Relaxed structures from a DFT study of Li on Ga's site in Ga2O3 (C2/m)

They can include metastable forms and reference structures, such as a clean host or a free molecule. Learned potentials proposed many of the starting structures, and made any amorphous part.

A periodic cell (Ga31LiO48, charge +2), relaxed in r2SCAN with forces of up to 0.42 eV/Å left:
80
Lattice="7.5168 1.5199 -5.6385 -6.1282 7.5993 -0.0024 4.7396 7.5993 5.6432" pbc="T T T"
O 3.452 6.068 -5.274
Ga 5.41 5.916 -4.847
Ga 5.277 3.007 -4.613
O 7.189 3.064 -4.284
O 1.073 7.546 -4.292
Ga 1.989 9.106 -4.217
Ga 8.246 4.552 -3.971
Ga 2.093 6.032 -3.999
O 4.919 1.499 -3.462
O 4.942 4.592 -3.518
O 4.615 10.183 -3.136
O 4.125 8.936 -2.726
O 2.651 9.101 -2.367
O 2.531 3.012 -2.234
O 2.57 6.106 -2.227
O 8.805 7.568 -2.232
O 2.625 12.115 -2.21
Ga 5.46 4.63 -1.77
Ga -0.726 6.085 -1.653
Ga -0.725 9.149 -1.687
O 6.503 6.109 -1.459
Ga 5.493 10.554 -1.481
O 0.321 10.668 -1.464
O 0.298 4.562 -1.386
O 0.294 7.625 -1.435
O 6.534 9.061 -1.385
O 6.425 12.108 -1.447
Ga 2.193 4.559 -1.113
Ga 8.419 6.058 -1.103
Ga 8.439 9.129 -1.144
Ga 2.245 1.501 -0.982
Ga 2.153 7.511 -0.982
Ga 2.175 10.706 -0.966
Ga 5.841 7.568 -0.604
O 4.118 4.654 -0.454
O -2.014 9.262 -0.365
O 4.121 13.645 -0.362
O -2.021 5.945 -0.325
O 4.044 7.601 -0.263
O 10.244 9.087 -0.345
O 4.073 10.585 -0.309
O -4.142 7.579 0.27
O 8.122 7.563 0.32
O 1.988 9.116 0.261
O 8.169 10.63 0.305
O 2.066 3.045 0.368
O 1.997 6.045 0.354
O 2.035 12.159 0.36
Li -2.123 7.65 0.791
Ga -2.118 10.786 0.781
Ga 3.921 15.166 1.031
Ga 3.829 6.104 1.105
Ga 3.841 9.106 1.098
Ga 3.931 12.154 1.068
O 5.862 6.191 1.246
O 5.876 8.991 1.265
O 5.843 12.107 1.342
O -0.317 4.536 1.415
O -0.333 7.581 1.396
O -0.314 10.647 1.355
Ga 0.636 9.076 1.607
Ga 6.845 10.579 1.626
Ga 0.672 12.191 1.642
Ga 0.632 6.096 1.68
Ga 7.002 7.585 1.83
O 3.622 4.516 2.147
O 3.498 7.605 2.249
O 3.572 10.625 2.2
O 3.546 13.668 2.203
O 1.21 9.127 3.36
O 1.131 12.173 3.41
O 1.355 15.178 3.529
Ga 4.111 10.607 3.942
Ga -2.078 12.125 3.941
Ga 4.066 7.574 3.988
O 5.088 9.083 4.218
O -1.069 13.645 4.197
Ga 0.82 10.614 4.507
Ga 0.841 13.665 4.667
O 2.721 10.55 5.187

A periodic cell (Ga31LiO48, charge -1, atomic moments summing to 0.9 μB), relaxed in r2SCAN:
80
Lattice="7.5168 1.5199 -5.6385 -6.1282 7.5993 -0.0024 4.7396 7.5993 5.6432" pbc="T T T"
O 3.407 6.042 -5.288
Ga 5.334 3.039 -4.592
Ga 5.306 6.107 -4.608
O 7.241 3.037 -4.25
O 1.111 7.609 -4.244
Ga 8.225 4.564 -3.97
Ga 2.093 6.08 -3.976
Ga 2.16 9.124 -4.003
O 4.974 1.519 -3.435
O 4.962 4.552 -3.442
O 4.866 7.521 -3.401
O 2.546 3.039 -2.211
O 2.548 6.082 -2.196
O 8.695 7.603 -2.205
O 2.561 9.118 -2.2
O 2.566 12.167 -2.194
Ga 5.431 4.566 -1.668
Ga 5.414 7.591 -1.677
Ga 5.411 10.628 -1.685
Ga -0.724 6.074 -1.644
Ga -0.717 9.139 -1.649
O 0.305 4.563 -1.382
O 6.434 6.082 -1.357
O 6.422 9.111 -1.389
O 0.313 10.651 -1.376
O 6.427 12.137 -1.365
O 0.281 7.605 -1.328
Ga 2.237 1.492 -1.018
Ga 2.205 4.549 -1.043
Ga 8.34 6.087 -1.037
Ga 2.205 7.601 -1.038
Ga 8.335 9.118 -1.041
Ga 2.21 10.643 -1.043
O 4.091 4.588 -0.365
O -2.049 5.959 -0.395
O 10.237 9.113 -0.354
O -2.047 9.233 -0.401
O 4.105 13.679 -0.359
O 4.088 7.604 -0.345
O 4.09 10.635 -0.345
O 2.017 3.07 0.349
O -4.155 7.595 0.264
O 2.03 6.09 0.36
O 8.181 7.598 0.356
O 2.034 9.121 0.363
O 8.172 10.62 0.358
O 2.044 12.163 0.366
Ga 3.926 6.075 1.047
Li -2.26 7.601 1.037
Ga -2.213 10.601 1.028
Ga 3.95 15.204 1.05
Ga 3.926 9.117 1.056
Ga 3.932 12.162 1.052
O -0.301 4.56 1.392
O 5.839 6.08 1.364
O -0.321 7.598 1.363
O 5.839 9.115 1.359
O -0.299 10.637 1.373
O 5.836 12.157 1.374
Ga 0.681 6.09 1.66
Ga 6.838 7.597 1.659
Ga 0.677 9.107 1.659
Ga 6.832 10.636 1.662
Ga 0.696 12.154 1.667
O 3.576 4.556 2.192
O 3.577 7.597 2.213
O -2.648 9.181 2.229
O 3.573 10.642 2.209
O 3.593 13.687 2.205
O 1.171 9.112 3.432
O 1.159 12.148 3.435
O 1.212 15.192 3.411
Ga 4.072 7.591 3.989
Ga 4.05 10.639 3.985
Ga -2.075 12.141 3.963
O 5.052 9.122 4.243
O -1.079 13.658 4.246
Ga 0.818 10.635 4.6
Ga 0.847 13.696 4.627
O 2.71 10.606 5.283

A periodic cell (Ga31LiO48, charge +1, atomic moments summing to 0.9 μB), relaxed in r2SCAN with forces of up to 0.63 eV/Å left:
80
Lattice="7.5168 1.5199 -5.6385 -6.1282 7.5993 -0.0024 4.7396 7.5993 5.6432" pbc="T T T"
O 3.45 6.07 -5.273
Ga 5.401 5.931 -4.859
Ga 5.317 3.009 -4.604
O 7.212 3.064 -4.273
O 1.083 7.571 -4.294
Ga 8.228 4.571 -3.976
Ga 2.078 6.052 -4.005
Ga 2.067 9.113 -4.048
O 4.958 4.61 -3.522
O 4.955 1.517 -3.44
O 4.897 9.908 -3.122
O 4.667 8.563 -3.019
O 2.562 3.051 -2.189
O 2.582 6.124 -2.236
O 8.762 7.564 -2.205
O 2.432 9.109 -2.222
O 2.595 12.137 -2.21
Ga 5.432 4.612 -1.764
Ga -0.736 6.066 -1.657
Ga -0.712 9.147 -1.67
O 6.426 6.146 -1.513
O 6.423 12.146 -1.455
O 0.302 4.56 -1.379
O 0.235 7.598 -1.357
Ga 5.495 7.676 -1.384
Ga 5.533 10.598 -1.392
O 0.265 10.694 -1.386
O 6.554 9.116 -1.177
Ga 2.193 4.595 -1.091
Ga 8.452 9.099 -1.061
Ga 2.229 1.485 -1.011
Ga 8.365 6.07 -1.046
Ga 2.135 7.601 -1.04
Ga 2.166 10.638 -1.04
O 4.108 4.66 -0.444
O -2.032 9.251 -0.365
O 4.112 13.635 -0.362
O -2.045 5.947 -0.349
O 4.046 7.628 -0.299
O 10.263 9.102 -0.339
O 4.064 10.602 -0.323
O 2.03 6.073 0.334
O -4.169 7.593 0.272
O 2 9.129 0.347
O 2.007 12.158 0.338
O 2.071 3.041 0.388
O 8.193 7.561 0.361
O 8.189 10.651 0.358
Li -2.065 7.609 0.687
Ga -2.122 10.787 0.778
Ga 3.913 12.158 1.049
Ga 3.901 6.111 1.067
Ga 3.872 9.117 1.108
Ga 3.927 15.173 1.065
O 5.833 6.092 1.313
O 5.84 12.118 1.337
O -0.317 4.571 1.391
O 5.817 9.101 1.413
O -0.337 10.614 1.402
O -0.316 7.567 1.45
Ga 0.699 6.1 1.667
Ga 6.861 7.592 1.689
Ga 0.658 9.066 1.658
Ga 6.86 10.61 1.68
Ga 0.68 12.155 1.667
O 3.584 4.517 2.136
O 3.531 7.594 2.238
O 3.534 10.651 2.2
O 3.569 13.655 2.206
O 1.188 9.107 3.424
O 1.152 12.152 3.434
O 1.252 15.181 3.436
Ga 4.102 10.619 3.93
Ga -2.12 12.146 3.925
Ga 4.084 7.582 3.994
O 5.069 9.107 4.239
O -1.089 13.636 4.207
Ga 0.825 10.617 4.548
Ga 0.815 13.694 4.632
O 2.733 10.56 5.2

A periodic cell (Ga31LiO48, charge +3, atomic moments summing to 0.9 μB), relaxed in r2SCAN with forces of up to 0.41 eV/Å left:
80
Lattice="7.5168 1.5199 -5.6385 -6.1282 7.5993 -0.0024 4.7396 7.5993 5.6432" pbc="T T T"
O 3.446 6.064 -5.278
Ga 5.399 5.907 -4.843
Ga 5.28 3.002 -4.614
O 7.186 3.062 -4.289
O 1.063 7.547 -4.235
Ga 1.984 9.106 -4.218
Ga 8.247 4.539 -3.978
Ga 2.092 6.031 -4.003
O 4.928 1.486 -3.454
O 4.936 4.585 -3.52
O 4.621 10.158 -3.143
O 4.119 8.917 -2.723
O 2.648 9.098 -2.364
O 2.548 3.005 -2.239
O 2.546 6.11 -2.224
O 8.81 7.577 -2.235
O 2.642 12.116 -2.221
Ga 5.467 4.625 -1.774
Ga -0.745 9.159 -1.68
Ga -0.749 6.059 -1.647
O 6.518 6.101 -1.474
O 6.545 9.043 -1.472
Ga 5.493 10.55 -1.485
O 0.327 10.659 -1.464
O 6.427 12.1 -1.461
O 0.297 4.554 -1.384
O 0.248 7.615 -1.254
Ga 2.195 4.548 -1.124
Ga 8.425 6.046 -1.103
Ga 8.447 9.123 -1.117
Ga 2.24 1.502 -0.983
Ga 2.192 7.515 -0.985
Ga 2.187 10.712 -0.981
Ga 5.86 7.562 -0.62
O 4.12 4.659 -0.461
O 4.124 13.649 -0.361
O -2.022 5.951 -0.299
O 4.062 7.603 -0.271
O 10.252 9.083 -0.344
O -2.014 9.256 -0.341
O 4.079 10.58 -0.314
O -4.155 7.578 0.264
O 8.123 7.571 0.305
O 2.006 9.111 0.254
O 8.17 10.62 0.293
O 2.066 3.052 0.361
O 2.014 6.056 0.353
O 2.043 12.158 0.356
Li -2.195 7.65 0.791
Ga -2.122 10.798 0.781
Ga 3.926 15.16 1.024
Ga 3.861 6.109 1.1
Ga 3.876 9.107 1.094
Ga 3.936 12.15 1.07
O 5.88 6.208 1.233
O 5.899 8.999 1.222
O 5.845 12.106 1.34
O -0.316 4.533 1.41
O -0.298 7.588 1.364
O -0.305 10.664 1.35
Ga 0.713 9.159 1.599
Ga 6.854 10.587 1.624
Ga 0.685 12.215 1.642
Ga 0.707 6.026 1.678
Ga 7.017 7.603 1.829
O 3.625 4.527 2.142
O 3.51 7.608 2.241
O 3.566 10.618 2.196
O 3.55 13.671 2.21
O 1.198 9.11 3.352
O 1.14 12.175 3.411
O 1.36 15.178 3.529
Ga 4.107 10.6 3.94
Ga -2.076 12.12 3.938
Ga 4.072 7.571 3.983
O 5.092 9.082 4.203
O -1.074 13.638 4.212
Ga 0.814 10.619 4.511
Ga 0.834 13.665 4.667
O 2.712 10.546 5.182

A periodic cell (Ga31LiO48, charge +3, atomic moments summing to 2.6 μB), relaxed in r2SCAN with forces of up to 0.19 eV/Å left:
80
Lattice="7.5168 1.5199 -5.6385 -6.1282 7.5993 -0.0024 4.7396 7.5993 5.6432" pbc="T T T"
O 3.444 6.055 -5.265
Ga 5.387 5.886 -4.831
Ga 5.268 2.974 -4.604
O 7.169 3.031 -4.294
O 1.047 7.529 -4.246
Ga 8.202 4.525 -3.993
Ga 2.072 6.018 -4.004
Ga 1.975 9.082 -4.002
O 4.922 4.565 -3.517
O 4.909 1.454 -3.447
O 4.561 9.376 -3.395
O 2.551 3.022 -2.216
O 2.534 6.106 -2.229
O 8.779 7.551 -2.24
O 2.45 9.078 -2.217
O 2.635 12.075 -2.248
Ga 5.429 4.626 -1.763
Ga -0.755 6.026 -1.672
Ga -0.751 9.164 -1.678
O 6.507 6.085 -1.482
O 6.509 9.027 -1.483
O 0.298 4.543 -1.381
O 0.267 10.676 -1.427
O 6.45 12.134 -1.405
Ga 5.578 10.57 -1.294
O 0.185 7.59 -1.182
Ga 2.196 4.577 -1.1
Ga 8.41 5.996 -1.121
Ga 8.43 9.09 -1.118
Ga 2.227 1.537 -0.969
Ga 2.222 7.577 -1.039
Ga 2.163 10.617 -1.049
Ga 5.883 7.536 -0.589
O 4.107 4.657 -0.432
O -2.041 9.259 -0.353
O 4.104 13.639 -0.369
O -2.047 5.896 -0.343
O 4.084 7.607 -0.261
O 10.23 9.064 -0.341
O 4.075 10.572 -0.301
O 2.026 6.069 0.336
O 8.087 7.563 0.306
O 2.019 9.106 0.322
O 8.153 10.602 0.302
O 2.036 12.124 0.324
O 2.05 3.052 0.375
O -4.179 7.581 0.363
Li -2.007 7.565 0.509
Ga -2.134 10.784 0.817
Ga 3.92 15.142 1.008
Ga 3.857 6.109 1.098
Ga 3.858 9.088 1.115
Ga 3.898 12.127 1.066
O 5.886 6.202 1.244
O -0.257 7.576 1.266
O 5.898 9.005 1.257
O 5.82 12.091 1.342
O -0.33 4.537 1.399
O -0.317 10.652 1.368
Ga 0.709 9.15 1.614
Ga 0.685 12.197 1.615
Ga 0.721 6.02 1.656
Ga 6.853 10.59 1.655
Ga 7.01 7.6 1.859
O 3.625 4.536 2.161
O 3.558 10.608 2.214
O 3.517 13.66 2.199
O 3.525 7.59 2.27
O -2.631 9.088 2.436
O 1.169 9.085 3.372
O 1.133 12.158 3.394
O 1.303 15.173 3.584
Ga -2.081 12.13 3.95
Ga 4.074 7.566 4.018
Ga 4.108 10.592 3.951
O 5.094 9.077 4.233
O -1.069 13.639 4.251
Ga 0.837 10.606 4.507
Ga 0.819 13.617 4.668
O 2.709 10.529 5.188

A periodic cell (Ga63LiO96, charge -2), relaxed in r2SCAN:
160
Lattice="0 -12.1589 0 10.8679 0 5.6456 -2.7772 -6.0795 11.2817" pbc="T T T"
O -0.295 -7.608 1.388
O -0.294 -4.554 1.388
Li 0.697 -12.16 1.66
Ga 0.658 -9.2 1.656
Ga 0.692 -6.082 1.67
Ga 0.658 -2.963 1.658
O 3.593 -10.622 2.212
O 3.579 -7.594 2.208
O 3.58 -4.566 2.208
O 3.594 -1.537 2.211
O 1.184 -9.114 3.433
O 1.177 -6.081 3.444
O 1.185 -3.047 3.434
O 1.224 -12.161 3.482
Ga 4.026 -10.642 3.986
Ga 4.041 -7.6 3.981
Ga 4.04 -4.557 3.981
Ga 4.026 -1.514 3.986
O 5.033 -12.158 4.282
O 5.034 -9.12 4.277
O 5.034 -6.078 4.274
O 5.034 -3.037 4.276
Ga 0.835 -13.638 4.534
Ga 0.836 -10.682 4.532
Ga 6.947 -12.159 4.604
Ga 6.943 -9.124 4.606
Ga 0.816 -7.614 4.59
Ga 6.942 -6.08 4.611
Ga 0.816 -4.548 4.591
Ga 6.943 -3.036 4.605
O 2.727 -13.696 5.321
O 8.803 -12.16 5.276
O 2.726 -10.625 5.321
O 8.812 -9.095 5.277
O 2.711 -7.597 5.29
O 8.829 -6.081 5.295
O 2.711 -4.565 5.29
O 8.812 -3.067 5.277
O 0.655 -12.162 6.05
O 6.782 -10.632 5.998
O 0.653 -9.116 6
O 6.771 -7.591 6.001
O 0.651 -6.08 5.988
O 6.771 -4.57 6.001
O 0.653 -3.046 6.001
O 6.782 -1.529 5.998
Ga 2.528 -12.161 6.696
Ga 8.702 -10.649 6.715
Ga 2.536 -9.129 6.685
Ga 8.672 -7.609 6.697
Ga 2.536 -6.081 6.684
Ga 8.672 -4.554 6.697
Ga 2.536 -3.033 6.685
Ga 8.702 -1.514 6.714
O -1.684 -13.684 7.044
O 4.451 -12.162 7.04
O -1.684 -10.638 7.044
O 10.518 -10.641 7.003
O 4.453 -9.122 7.034
O -1.684 -7.606 7.002
O 4.45 -6.082 7.026
O -1.685 -4.558 7.002
O 4.453 -3.043 7.034
O 10.518 -1.523 7.003
Ga -0.672 -15.205 7.316
Ga 5.459 -13.682 7.311
Ga -0.681 -12.161 7.327
Ga 5.459 -10.643 7.312
Ga -0.672 -9.118 7.316
Ga 5.449 -7.602 7.318
Ga -0.688 -6.082 7.293
Ga 5.449 -4.563 7.317
O 2.193 -7.603 7.842
O 2.194 -4.558 7.843
O 2.185 -13.683 7.866
O 8.213 -12.161 7.861
O 2.184 -10.638 7.865
O 8.246 -9.103 7.861
O 8.294 -6.081 7.851
O 8.245 -3.06 7.86
O -0.175 -6.081 9.039
O -0.214 -15.212 9.093
O 5.91 -13.685 9.092
O -0.223 -12.16 9.105
O 5.911 -10.635 9.092
O -0.213 -9.108 9.094
O 5.914 -7.594 9.095
O 5.913 -4.567 9.095
Ga 2.659 -13.677 9.634
Ga 8.808 -12.16 9.594
Ga 2.658 -10.637 9.633
Ga 8.772 -9.119 9.619
Ga 2.648 -7.601 9.619
Ga 8.769 -6.08 9.624
Ga 2.649 -4.555 9.62
Ga 8.771 -3.041 9.617
O 3.659 -15.198 9.913
O 9.764 -13.69 9.942
O 3.658 -12.157 9.924
O 9.763 -10.63 9.942
O 3.658 -9.117 9.913
O 9.769 -7.598 9.911
O 3.649 -6.079 9.903
O 9.769 -4.562 9.911
Ga 5.573 -12.16 10.242
Ga -0.575 -16.76 10.276
Ga 5.56 -15.203 10.251
Ga -0.58 -13.694 10.254
Ga -0.579 -10.626 10.254
Ga 5.56 -9.117 10.251
Ga -0.576 -7.56 10.278
Ga 5.551 -6.08 10.258
O 1.343 -16.681 10.93
O 7.441 -15.206 10.939
O 1.321 -13.669 10.934
O 7.46 -12.16 10.928
O 1.321 -10.649 10.934
O 7.44 -9.114 10.94
O 1.343 -7.637 10.931
O 7.439 -6.081 10.942
O -0.743 -15.187 11.647
O 5.394 -13.676 11.646
O -0.744 -12.16 11.648
O 5.394 -10.643 11.646
O -0.743 -9.132 11.648
O -0.695 -6.08 11.561
O 5.38 -7.596 11.654
O 5.38 -4.564 11.654
Ga 1.138 -15.197 12.327
Ga 7.287 -13.679 12.329
Ga 1.146 -12.16 12.328
Ga 7.287 -10.642 12.328
Ga 1.14 -9.121 12.327
Ga 1.068 -6.079 12.331
Ga 7.271 -7.598 12.356
Ga 7.271 -4.563 12.356
O 3.021 -6.081 12.648
O 3.057 -15.187 12.657
O 3.062 -12.161 12.661
O 3.058 -9.134 12.657
Ga 4.021 -16.726 12.945
Ga 4.02 -7.594 12.945
Ga 4.061 -13.679 12.954
Ga 4.061 -10.643 12.953
O 6.905 -15.191 13.495
O 6.912 -12.16 13.492
O 6.905 -9.129 13.495
O 6.923 -6.08 13.515
O 4.508 -16.718 14.714
O 4.519 -13.675 14.727
O 4.519 -10.644 14.727
O 4.508 -7.601 14.714
Ga 7.382 -15.198 15.273
Ga 7.384 -12.158 15.268
Ga 7.382 -9.118 15.273
Ga 7.402 -6.079 15.311
O 8.393 -16.709 15.508
O 8.393 -7.608 15.508
O 8.38 -13.677 15.555
O 8.38 -10.64 15.555

A periodic cell (Ga63LiO96, atomic moments summing to 1.7 μB), relaxed in r2SCAN with forces of up to 0.15 eV/Å left:
160
Lattice="0 -12.1589 0 10.8679 0 5.6456 -2.7772 -6.0795 11.2817" pbc="T T T"
O -0.301 -10.656 1.318
O -0.301 -1.507 1.313
O -0.288 -7.613 1.381
O -0.287 -4.55 1.381
Li 0.806 -12.16 1.587
Ga 0.726 -9.141 1.662
Ga 0.7 -6.082 1.659
Ga 0.727 -3.022 1.662
O 3.58 -10.627 2.206
O 3.571 -7.597 2.204
O 3.571 -4.566 2.204
O 3.58 -1.536 2.206
O 1.15 -12.159 3.441
O 1.172 -9.125 3.435
O 1.172 -6.081 3.433
O 1.171 -3.035 3.435
Ga 4.039 -10.637 3.975
Ga 4.039 -7.597 3.976
Ga 4.04 -4.563 3.976
Ga 4.04 -1.522 3.975
O 5.031 -12.159 4.279
O 5.035 -9.116 4.274
O 5.04 -6.08 4.272
O 5.036 -3.044 4.274
Ga 0.819 -13.661 4.584
Ga 6.932 -12.159 4.592
Ga 0.819 -10.657 4.583
Ga 6.938 -9.117 4.599
Ga 0.817 -7.601 4.59
Ga 6.947 -6.08 4.608
Ga 0.817 -4.558 4.589
Ga 6.939 -3.044 4.599
O 2.707 -13.677 5.287
O 8.804 -12.16 5.298
O 2.706 -10.644 5.287
O 8.822 -9.118 5.293
O 2.703 -7.602 5.282
O 8.84 -6.081 5.297
O 2.703 -4.56 5.282
O 8.821 -3.044 5.294
O 0.644 -12.16 6.019
O 6.762 -10.636 5.999
O 0.645 -9.124 5.99
O 6.779 -7.598 6.005
O 0.649 -6.079 5.982
O 6.78 -4.565 6.006
O 0.646 -3.036 5.99
O 6.761 -1.525 5.999
Ga 2.528 -12.16 6.691
Ga 8.633 -10.642 6.686
Ga 2.534 -9.121 6.682
Ga 8.671 -7.601 6.694
Ga 2.536 -6.081 6.683
Ga 8.672 -4.562 6.694
Ga 2.534 -3.042 6.683
Ga 8.633 -1.52 6.687
O -1.675 -13.684 7.004
O 4.438 -12.161 7.03
O -1.675 -10.637 7.006
O 4.443 -9.118 7.022
O -1.692 -7.605 7.032
O 4.447 -6.082 7.021
O -1.692 -4.556 7.031
O 4.443 -3.046 7.022
Ga -0.676 -15.203 7.313
Ga 5.433 -13.681 7.314
Ga -0.686 -12.16 7.317
Ga 5.434 -10.64 7.313
Ga -0.676 -9.118 7.313
Ga 5.446 -7.601 7.313
Ga -0.688 -6.081 7.28
Ga 5.446 -4.563 7.312
O 2.176 -13.685 7.85
O 8.286 -12.16 7.843
O 2.175 -10.635 7.85
O 2.179 -7.601 7.841
O 2.18 -4.561 7.841
O 8.3 -9.121 7.85
O 8.313 -6.081 7.854
O 8.301 -3.04 7.85
O -0.218 -6.081 9.036
O -0.237 -15.217 9.092
O 5.928 -13.68 9.082
O -0.218 -12.16 9.087
O 5.928 -10.64 9.082
O -0.237 -9.102 9.093
O 5.929 -7.601 9.086
O 5.928 -4.56 9.086
Ga 2.657 -13.678 9.623
Ga 8.783 -12.16 9.608
Ga 2.656 -10.64 9.623
Ga 8.768 -9.111 9.626
Ga 2.667 -7.605 9.612
Ga 8.776 -6.079 9.629
Ga 2.668 -4.555 9.612
Ga 8.768 -3.048 9.626
O 3.665 -15.193 9.903
O 9.778 -13.686 9.858
O 3.658 -12.159 9.91
O 9.776 -10.634 9.862
O 3.665 -9.126 9.903
O 9.772 -7.599 9.92
O 3.662 -6.081 9.897
O 9.772 -4.56 9.92
Ga 5.562 -15.198 10.244
Ga -0.571 -13.687 10.245
Ga 5.567 -12.16 10.241
Ga -0.57 -10.633 10.245
Ga 5.562 -9.121 10.244
Ga 5.56 -6.08 10.245
Ga -0.541 -16.758 10.271
Ga -0.54 -7.563 10.273
O 1.359 -16.683 10.925
O 7.446 -15.201 10.94
O 1.321 -13.674 10.926
O 7.46 -12.161 10.928
O 1.321 -10.646 10.926
O 7.445 -9.119 10.94
O 1.36 -7.638 10.925
O 7.446 -6.081 10.947
O -0.728 -15.195 11.643
O 5.401 -13.677 11.645
O -0.74 -12.16 11.639
O 5.401 -10.642 11.645
O -0.727 -9.126 11.643
O -0.663 -6.08 11.551
O 5.391 -7.597 11.651
O 5.392 -4.564 11.65
Ga 1.161 -15.197 12.326
Ga 7.285 -13.68 12.331
Ga 1.151 -12.161 12.325
Ga 7.285 -10.641 12.331
Ga 1.162 -9.125 12.327
Ga 7.273 -7.598 12.343
Ga 1.107 -6.081 12.322
Ga 7.273 -4.564 12.343
O 3.069 -15.189 12.661
O 3.065 -12.162 12.661
O 3.069 -9.134 12.662
O 3.041 -6.082 12.657
Ga 4.037 -16.724 12.946
Ga 4.037 -7.598 12.947
Ga 4.067 -13.677 12.954
Ga 4.067 -10.647 12.954
O 6.926 -15.202 13.5
O 6.927 -12.16 13.489
O 6.926 -9.118 13.501
O 6.946 -6.081 13.526
O 4.522 -16.718 14.72
O 4.538 -13.676 14.729
O 4.538 -10.644 14.729
O 4.522 -7.602 14.721
Ga 7.379 -15.185 15.273
Ga 7.391 -12.158 15.265
Ga 7.379 -9.132 15.274
Ga 7.384 -6.079 15.308
O 8.386 -13.677 15.554
O 8.387 -10.64 15.555
O 8.355 -16.709 15.678
O 8.355 -7.609 15.681
